Task: estimate the r²SCAN result for Ag<sub>2</sub>CuAl (Pmmm).
Answer: density of states within about 0.2 eV of the Fermi level 0.263 states/eV per atom, mean Fermi velocity 11.48 10⁵ m/s, Drude plasma energy (mean over directions) 8.408 eV and resistivity times mean free path, ρλ (mean over directions) 8.800 10⁻¹⁶ Ω m²

Task: estimate the r2SCAN+SOC result for Al<sub>4</sub>Sb<sub>3</sub>Se (Pmm2) (on the lattice of Sc4Sb3Se).
Answer: density of states within about 0.2 eV of the Fermi level 0.347 states/eV per atom

Q: What does r²SCAN give for SrAgPdSi<sub>2</sub> (I-4m2)?
A: The density of states within about 0.2 eV of the Fermi level is 0.401 states/eV per atom, the Drude plasma energy (mean over directions) is 5.379 eV, the Drude plasma energy (in the basal plane) is 4.848 eV, the Drude plasma energy (along c) is 6.307 eV, the resistivity times mean free path, ρλ (mean over directions) is 12.93 10⁻¹⁶ Ω m² and the resistivity times mean free path, ρλ (in the basal plane) is 15.39 10⁻¹⁶ Ω m².

Task: estimate the HSE06 result for Nb6VPt (Pm-3).
Answer: density of states within about 0.2 eV of the Fermi level 0.936 states/eV per atom

Q: What does r²SCAN give for Hf<sub>3</sub>PdAg<sub>2</sub> (P4/mmm)?
A: The density of states within about 0.2 eV of the Fermi level is 1.066 states/eV per atom, the Drude plasma energy (mean over directions) is 4.463 eV, the Drude plasma energy (in the basal plane) is 4.760 eV, the Drude plasma energy (along c) is 3.802 eV, the resistivity times mean free path, ρλ (mean over directions) is 9.706 10⁻¹⁶ Ω m² and the resistivity times mean free path, ρλ (in the basal plane) is 8.578 10⁻¹⁶ Ω m².

Task: estimate the r²SCAN result for TiWVC<sub>3</sub> (P3m1).
Answer: density of states within about 0.2 eV of the Fermi level 0.463 states/eV per atom

Task: estimate the r2SCAN+SOC result for T′-La<sub>2</sub>CuO<sub>4</sub> (I4/mmm) (-2.25% biaxial strain in the (100) plane) (remark: doubtful: the cell isn't fully relaxed).
Answer: density of states within about 0.2 eV of the Fermi level 0.112 states/eV per atom, energy relative to the unstrained cell 10.08 meV/atom and mean in-plane stress, positive in tension -5.412 GPa

Q: What does r²SCAN give for VCr<sub>3</sub>B<sub>2</sub> (Fmm2) (+0.8% uniaxial strain along [001])?
A: The density of states within about 0.2 eV of the Fermi level is 0.746 states/eV per atom, the energy relative to the unstrained cell is 0.784 meV/atom and the uniaxial stress, positive in tension is 3.394 GPa.

Task: estimate the BLYP result for MoRu<sub>3</sub>RhAl<sub>3</sub> (Amm2).
Answer: density of states within about 0.2 eV of the Fermi level 0.325 states/eV per atom

Task: estimate the LDA result for WN (Pnma).
Answer: density of states within about 0.2 eV of the Fermi level 0.390 states/eV per atom and energy relative to the WC type structure -120.2 meV/atom

Task: estimate the r²SCAN result for Cu<sub>2</sub>InSb<sub>2</sub> (P-3m1) (on the lattice of Zn2InSb2).
Answer: density of states within about 0.2 eV of the Fermi level 0.460 states/eV per atom, Drude plasma energy (mean over directions) 5.619 eV, Drude plasma energy (in the basal plane) 5.812 eV, Drude plasma energy (along c) 5.212 eV, resistivity times mean free path, ρλ (mean over directions) 13.42 10⁻¹⁶ Ω m² and resistivity times mean free path, ρλ (in the basal plane) 12.45 10⁻¹⁶ Ω m²

Task: estimate the r2SCAN+rVV10 result for CrCu5 (P4/mmm) (on the lattice of CrNi5).
Answer: density of states within about 0.2 eV of the Fermi level 0.488 states/eV per atom

Task: estimate the r²SCAN result for Ti3NbC2N2 (P4mm) (on the lattice of Ti3VC2N2).
Answer: density of states within about 0.2 eV of the Fermi level 0.352 states/eV per atom

Q: What does HSE06 give for ordered Mo<sub>0.375</sub>W<sub>0.625</sub> (Cmmm) (on the lattice of Ta3W5)?
A: The density of states within about 0.2 eV of the Fermi level is 0.375 states/eV per atom.

Q: What does LDA give for D022 TaNi<sub>3</sub>?
A: The density of states within about 0.2 eV of the Fermi level is 0.359 states/eV per atom and the mean Fermi velocity is 4.530 10⁵ m/s.

Task: estimate the LDA (VWN) result for trigonal ordered SnS0.5Se0.5Te (P3m1) (-2% biaxial strain in the (0001) plane).
Answer: density of states within about 0.2 eV of the Fermi level 0.364 states/eV per atom

Q: What does OFR2 give for Ta<sub>2</sub>Si (I4/mcm) (-1.2% biaxial strain in the (110) plane)?
A: The density of states within about 0.2 eV of the Fermi level is 0.534 states/eV per atom, the energy relative to the unstrained cell is 6.524 meV/atom and the mean in-plane stress, positive in tension is -5.455 GPa.

Q: What does HSE12s give for LaScP<sub>2</sub> (R-3m)?
A: The density of states within about 0.2 eV of the Fermi level is 0.062 states/eV per atom.

Q: What does HSE06 give for Sc3GaN (Pm-3m)?
A: The density of states within about 0.2 eV of the Fermi level is 0.376 states/eV per atom.

Task: estimate the HSE06 result for TiWSi (P4/nmm) (on the lattice of TiVSi).
Answer: density of states within about 0.2 eV of the Fermi level 0.420 states/eV per atom

Task: estimate the LAK result for TaWS<sub>2</sub>Se<sub>2</sub> (P3m1).
Answer: density of states within about 0.2 eV of the Fermi level 0.404 states/eV per atom

Q: What does r²SCAN give for ZrTiNi<sub>2</sub>Ge<sub>4</sub> (P4mm) (at 20 GPa)?
A: The density of states within about 0.2 eV of the Fermi level is 0.607 states/eV per atom.

Q: What does WC give for ScMo5 (C2/m) (+1.5% biaxial strain in the (001) plane)?
A: The density of states within about 0.2 eV of the Fermi level is 0.682 states/eV per atom, the energy relative to the unstrained cell is 8.947 meV/atom and the mean in-plane stress, positive in tension is 5.803 GPa.

Task: estimate the r2SCAN+D3(BJ) result for Sc<sub>3</sub>As<sub>2</sub>S (Immm) (at 20 GPa).
Answer: density of states within about 0.2 eV of the Fermi level 0.240 states/eV per atom

Task: estimate the MS-PBEl result for Ru<sub>2</sub>RhNi (P2/m) (remark: doubtful: the average over energy may be far from the value at the Fermi level itself, and can even change the other way).
Answer: density of states within about 0.2 eV of the Fermi level 1.245 states/eV per atom

Q: What does r2SCAN+D3(BJ) give for TiPt<sub>2</sub>SSe<sub>5</sub> (P3m1)?
A: The density of states within about 0.2 eV of the Fermi level is 0.137 states/eV per atom.

Task: estimate the r²SCAN result for CdCuOS (P4/nmm) (-1.5% biaxial strain in the (100) plane).
Answer: density of states within about 0.2 eV of the Fermi level 0.245 states/eV per atom and mean in-plane stress, positive in tension -1.610 GPa

Task: estimate the GGA-PBEsol result for MgTaNi<sub>2</sub> (P4/mmm).
Answer: density of states within about 0.2 eV of the Fermi level 0.569 states/eV per atom, mean Fermi velocity 3.894 10⁵ m/s, shear modulus (Hill average) 53.74 GPa, Young's modulus (Hill average) 139.6 GPa, elastic constant C11 181.6 GPa and elastic constant C12 112.3 GPa

Experiment gives Mo (Im-3m) a product of resistivity and mean free path of 7.7 10⁻¹⁶ Ω m² (film, 295 K, by Fuchs' model, Fuchs-Sondheimer fit of resistivity against thickness). Experiment gives unstrained Mo (Im-3m) a plasma energy of 7.2 eV (295 K, Drude fit).
Q: What does LDA give for body-centered cubic Mo (+1% uniaxial strain along [110])?
A: The density of states within about 0.2 eV of the Fermi level is 0.628 states/eV per atom, the mean Fermi velocity is 8.120 10⁵ m/s, the Drude plasma energy (mean over directions) is 9.015 eV, the resistivity times mean free path, ρλ (mean over directions) is 5.728 10⁻¹⁶ Ω m², the energy relative to the unstrained cell is 1.467 meV/atom and the uniaxial stress, positive in tension is 3.192 GPa.

Task: estimate the MS-B86bl result for ZrPtPdZn (Imm2).
Answer: density of states within about 0.2 eV of the Fermi level 0.543 states/eV per atom and mean Fermi velocity 5.207 10⁵ m/s

Task: estimate the GGA-PBEsol result for Ti2CoPb (F-43m).
Answer: density of states within about 0.2 eV of the Fermi level 0.415 states/eV per atom, mean Fermi velocity 1.776 10⁵ m/s, spin polarisation near the Fermi level 64.90 %, shear modulus (Hill average) 37.90 GPa, Young's modulus (Hill average) 104.0 GPa and elastic constant C11 169.6 GPa

In experiments on VB2 (P6/mmm), the Young's modulus is 510 GPa.
Q: What does r²SCAN give for VB2 (R-3m)?
A: The density of states within about 0.2 eV of the Fermi level is 0.489 states/eV per atom, the mean Fermi velocity is 4.302 10⁵ m/s, the shear modulus (Hill average) is 185.7 GPa, the Young's modulus (Hill average) is 445.8 GPa, the elastic constant C11 is 411.7 GPa and the elastic constant C12 is 168.4 GPa.